Computed values

Ga₄AlSb₄As (I4̄m2); LDA; calculated smallest direct gap: 0.239 eV
wurtz-stannite Cu₂CdSiSe₄, strained +2.25% in shear between [100] and [001]; HSE06; calculated smallest direct gap: 1.580 eV; energy relative to the unstrained cell: 0.816 meV/atom; shear stress: 0.506 GPa
Cd₂HgZnSe₄ (Cm), (001) in-plane biaxial strain of +1.6%, no out-of-plane cell relaxation; B3PW91; calculated smallest direct gap: 1.272 eV
bismuth tantalate (Cm); LDA; calculated smallest direct gap: 3.318 eV; vs expt.: BiTaO4 (P-1): band gap = 3.06 eV (powder, UV-vis diffuse reflectance)
Sc₂YAl₂N₅ (R3m), (0001) in-plane biaxial strain of +3%, no out-of-plane cell relaxation; HISS; calculated smallest direct gap: 3.025 eV; energy relative to the unstrained cell: 32.87 meV/atom; mean in-plane stress, positive in tension: 15.58 GPa
KCs2BP2 (I4/mmm); HSE06; calculated smallest direct gap: 1.668 eV
chalcopyrite silver thiogallate (I4̄2d), ε_biax = -3% in the (001) plane; optB88-vdW; calculated smallest direct gap: 0.951 eV; vs expt.: unstrained AgGaS2 (I-42d): band gap = 2.62 eV (298 K)
Cd₃S₂Se (R3m); r2SCAN+rVV10; calculated smallest direct gap: 1.131 eV
Sc2GaN3 (Immm); B3LYP; calculated smallest direct gap: 3.244 eV
B6NP5 (Pmm2); r2SCAN+D3(BJ)-ATM; calculated smallest direct gap: 1.136 eV
CsBiS₂ (R3m), constrained to the TlBiS₂ lattice; DD-r2SCANH; calculated smallest direct gap: 2.260 eV; vs expt.: unstrained CsBiS2 (β, CsSbS2 type, P21/c): band gap = 1.43 eV
RbLiCd3O4 (Cm), -0.5% uniaxial strain along [010]; GW (G0W0 from HSE06); calculated smallest direct gap: 2.340 eV
rhombohedral tricalcium silicate (R3m), ε_biax = -3.6% in the (101̄0) plane; DD-RSH-CAM; calculated smallest direct gap: 6.627 eV
magnesium selenate (I4̄); HSE06; calculated smallest direct gap: 6.274 eV
Zn₂SnSiP₄ (I4̄); HSE06; calculated smallest direct gap: 2.186 eV
CS₁₄ (R3̄m); RS-DDH; calculated smallest direct gap: 4.621 eV